Ag2HgSiTe4 (I-42m) was studied in r2SCAN with spin-orbit coupling, where its signed inversion gap at the r2SCAN level (positive if normal, negative if inverted) equals 0.14 eV. Fe3NiP2 (Pmc21) was studied in DFT (r2SCAN), where its bulk elastic modulus equals 215 GPa. Sc2SnTe4 (C2/m) was studied in hybrid DFT (HSE06), where its computed direct band gap equals 0.98 eV. Pd4Cu3 (C2/m) was studied in DFT (r2SCAN), where its square root of the Fermi-surface average of v_F² equals 4.64 10⁵ m/s, its intraband plasma frequency for a-axis polarisation equals 4.77 eV, its plasma frequency along the b axis equals 6.09 eV and its unscreened plasma frequency along c equals 4.81 eV. Ag2CdGeSe4 (Pc) was studied in r2SCAN+rVV10, where its static dielectric constant equals 11. Within DFT (r2SCAN), MnGaGe (P4/nmm) is found to have a shear modulus μ of 44 GPa and an elastic modulus of 110 GPa. Within r2SCAN+rVV10, K2PbO3 (Cmc21) is found to have a magnetic moment per atom of 0.0 μ_B/atom. Within anisotropic Eliashberg theory in r2SCAN, La3RhSe2 (Immm) (spin-orbit: if heavy) is found to have a Tc (anisotropic Eliashberg, r2SCAN, any SOC correction included) of 1.0 K. Ge3N4 (P31c) was studied in G0W0 from r2SCAN, before the exciton, where its computed fundamental gap from G0W0 without electron–hole interaction equals 4.09 eV. GdVO4 (I41/amd) was studied in Boltzmann equation in r2SCAN (remark: without scattering by spins), where its κL anisotropy (max/min) at 300 K from the r²SCAN phonon BTE equals 1.24, its worst-direction phonon thermal conductivity kph at 300 K (Boltzmann transport, r2SCAN) equals 7.51 W/m-K and its average κL (r2SCAN, 300 K) equals 8.11 W/m-K. In the lab, it shows a thermal conductivity of 8.5 W/(m K) (in the basal plane, 295 K, quasi-one-dimensional flash method). Within HSE06+MBD-FI, Ge2As2Se5 (P-3m1) (scheme: MBD-FI, parts: layers) is found to have an interlayer binding energy (HSE06+MBD-FI) of 11.0 meV/Å². Y16Mg3Ni4Al (R3m) was studied in Meep, on r2SCAN, where its dense L/S contrast of the mask equals 93.4 % and its two-pitch best-focus delta of the mask equals 14.3 nm. CdZn2Te3 (Cc) (temperature: 300) was studied in hybrid DFT (HSE06), where its lattice thermal conductivity along the most conductive direction at 300 K from the Boltzmann transport equation with HSE06 equals 6.84 W/m-K, its average isotopically pure lattice thermal conductivity at 300 K (BTE, HSE06) equals 6.56 W/m-K, its four-phonon scattering rate normalized to the total rate for heat-carrying phonons at 300 K (BTE at the HSE06 level) equals 15.9 %, its MFP below which phonons contribute 50% of κ_lat at 300 K (HSE06, BTE) equals 168.0 nm, its κL along a at 300 K (HSE06, BTE) equals 6.64 W/m-K and its κ_lat along the b axis at 300 K from the phonon Boltzmann equation in HSE06 equals 6.07 W/m-K. RuB2 (P6/mmm) was studied in DFT (r2SCAN), where its shear modulus μ equals 57 GPa and its elastic modulus equals 162 GPa. As measured, RuB2 (Pmmn) has a Young's modulus of 366 GPa (polycrystal, nanoindentation). Within DFT (r2SCAN), YHS (P-6m2) is found to have an atomic volume of 15 Å³/atom. NiAs-type IrSn was studied in r2SCAN+rVV10, where its density ρ equals 13.40 g/cc, its formation energy ΔEcp relative to the most competing phases equals -9 meV per atom, its crystal binding energy relative to isolated atoms equals 5.73 eV/atom and its electronic density of states at the Fermi level N(EF) equals 0.37 per eV per atom. Within r2SCAN+rVV10, the (1 0 0) surface plane of SnTe (Pnma) is found to have an ionization potential (IP) of 4.3 eV. The (10-12) surface plane of V2Mn3Ga (P-3m1) was studied in DFT (r2SCAN), where its surface energy per unit area equals 1.9 J m-2. K8Bi2Te (Immm) was studied in hybrid DFT (HSE06), where its formation energy from the elements equals -0.6 eV/atom. Tl2SrSe2 (R-3m) was studied in hybrid DFT (HSE06), where its computed direct band gap equals 1.83 eV. YMg2In3 (Cmmm) was studied in r2SCAN with the coupling to phonons, where its Sommerfeld coefficient γ (r2SCAN, SOC-corrected where applicable) equals 6.96 mJ/(mol K²). SrZnOSe (P63mc) (temperature: 600, carriers: holes, doping: 19) was studied in AMSET, without screening, in r2SCAN, where its hole mobility at 600 K (AMSET) equals 4 cm2/V·s, its AMSET thermopower at 600 K for 10¹⁹ cm⁻³ hole doping equals 440 μV K⁻¹ and its maximum p-type power factor at 600 K from AMSET equals 4.5 μW/(cm K²). Within strained cells' levels (r2SCAN, without spin-orbit coupling), NaBeSb (P63/mmc) is found to have a hole deformation potential of 3.2 eV. Within r2SCAN+U, CrSbO4 (I41md) is found to have a shear modulus μ of 115 GPa and an elastic modulus of 294 GPa. Sc2Ga3 (Fdd2) was studied in DFT (r2SCAN), where its shear modulus μ equals 53 GPa and its elastic modulus equals 133 GPa. BaGa2As2O7 (R32) was studied in Boltzmann equation in the hybrid HSE06, where its mode-averaged relative phonon linewidth ⟨Γ/ω⟩ (HSE06 + BTE, 300 K) equals 28.72 %. Within hybrid DFT (HSE06), MgTiN2 (R-3m) is found to have an atomic volume of 10 Å³/atom. Within DFT (PBEsol), Hf3ZrN (Cm) is found to have an electrical resistivity at 300 K of 104 μΩ-cm. RbPrO2 (R-3m) was studied in DFT (r2SCAN), where its bulk elastic modulus equals 75 GPa. Na3Cu2FeO6 (C2/m) was studied in r2SCAN+U with the gap of HSE06, with independent particles, where its imaginary part of the film's refractive index at 248 nm equals 1.21 and its index of refraction of the film at 248 nm equals 1.57. Within DFT (r2SCAN), LiSc3Ru2 (P-3m1) is found to have a formation energy from the elements of -0.4 eV/atom. Zr4SiC3 (Cmcm) was studied in DFT (r2SCAN), where its shear modulus μ equals 137 GPa and its elastic modulus equals 332 GPa.